Ta5W [Cmmm, No. 65], (010) surface plane, 13.9 Å film
functional: HSE
density of states within about 0.2 eV of the Fermi level: 1.011 states/eV per atom

ordered ZrCuGe0.5Si0.5P [P-4m2, No. 115], Na(Zr), 1 in 8
functional: r²SCAN
lattice constant a: 3.616 Å
lattice constant c: 9.535 Å
mean distance from the doped site to its 12 nearest neighbours: 2.914 Å
change in volume per atom: 0.942 %

Ba2CaTeO6 [Fm-3m], (110) surface, 5.9 Å film
functional: HSE
surface energy: 1.11 J/m²

ilmenite NiTiO3 [R-3]
functional: HSE
remark: not the ground state
theoretical widest gap near the Fermi level: 3.938 eV
theoretical gap between filled and empty levels: 3.938 eV
largest spin moment on one atom: 1.713 μB
observed: ordered moment 2.25 μB (powder, for Ni, neutron diffraction)

PtCu3 [Pm-3m], (111) surface, 6.4 Å film
functional: AM05
theoretical band gap: 0.00 eV
observed: bulk PtCu3 (ordered L1_2, Pm-3m): band gap 0 eV (metallic, no gap)

Ti8Fe6IrRh [I4/mmm, No. 139]
functional: PET-OMat-S (machine-learned potential)
transverse speed of sound in a polycrystal: 3.003 km/s
elastic Debye temperature: 421.3 K

TaO2F [Imma], neutral F vacancy, 32-atom cell, from the pure elements
functional: MS-B86bl
remark: doubtful: it includes the strain energy of another functional's geometry
formation energy: 5.24 eV

Zr2ZnSi [Amm2, No. 38], (010) surface plane, 7.6 Å film
functional: r²SCAN
mean distance to the nearest neighbour: 2.593 Å
distance between the film's outermost nuclei: 5.953 Å
shortest distance between two atoms: 2.436 Å

Hf2TiS2Se4 [C2/m, No. 12], atomically thin sheet, 2 layers
functional: rVV10
ionization potential: 5.67 eV

ordered PbSnSe0.5Te0.75S0.75 [C2/m, No. 12]
functional: vdW-DF2
remark: doubtful: it includes the strain energy of another functional's geometry
formation energy: -0.44 eV per atom

PdSnSe4 [C2/m], neutral Sn vacancy, 36-atom cell, from the pure elements
functional: HSE06+D3(BJ)
remark: doubtful: it includes the strain energy of another functional's geometry
formation energy: 3.63 eV

CoAl6Ge2 [P-62m], (10-10) surface, 5.7 Å film
functional: HISS
density of states within about 0.2 eV of the Fermi level: 0.266 states/eV per atom

HfSn3O8 [Cm], In substituting for Sn (site 1 of 3), 1 in 9
functional: GGA-PBEsol
substitution energy: 2.40 eV

MgTiCu4In2 [P4/mmm, No. 123]
functional: r2SCAN+SOC
density of states within about 0.4 eV of the Fermi level: 0.334 states/eV per atom

CaRuO3, slab cut parallel to the (001) plane, about 8 Å thick, with Se for the outermost O
functional: HSE03
net magnetic moment: 0.20 μB per atom

Zr3O [P6322], (11-20) surface, 5.6 Å film
functional: GGA-PBEsol
density of states within about 0.2 eV of the Fermi level: 1.201 states/eV per atom

RbAuS2O8 [P-1, No. 2]
functional: DFT-LDA
theoretical gap between filled and empty levels: 1.994 eV

SrMnPdAs2 [I-4m2, No. 119]
functional: HSE
remark: doubtful: it includes the strain energy of another functional's geometry
formation energy: -0.82 eV per atom

Co2PtNi8 [C2/m, No. 12], (001) surface plane, 10.7 Å film
functional: HSE
remark: doubtful: the cells may be in different spin or electronic states, so their differences needn't come from the stated change
net magnetic moment: 1.04 μB per atom

Zr2WMoS8 [Pm], Hf substituting for Zr (site 2 of 2), 1 in 8
functional: r2SCAN+D3(BJ)
lattice constant a: 5.892 Å
lattice constant b: 3.326 Å
lattice constant c: 12.30 Å
mean distance from the doped site to its 6 nearest neighbours: 2.531 Å
change in volume per atom: -0.064 %

Ca2CuN2 [I4/mmm], neutral Ca vacancy, 25-atom cell, from the pure elements
functional: r²SCAN
formation energy: 5.91 eV

Ti2WB2, slab cut parallel to the (100) plane, about 9 Å thick (on the ordered crystal's own axes), with Hf for the outermost Ti
functional: GGA-PBEsol
density of states within about 0.2 eV of the Fermi level: 0.593 states/eV per atom

MgHN [Ama2, No. 40], (110) surface plane, 8.8 Å film
functional: HISS
electron affinity: 1.77 eV

La2RhIn8 [Cmmm], Sn substituting for In (site 1 of 3), 1 in 24
functional: r²SCAN
density of states within about 0.4 eV of the Fermi level: 0.382 states/eV per atom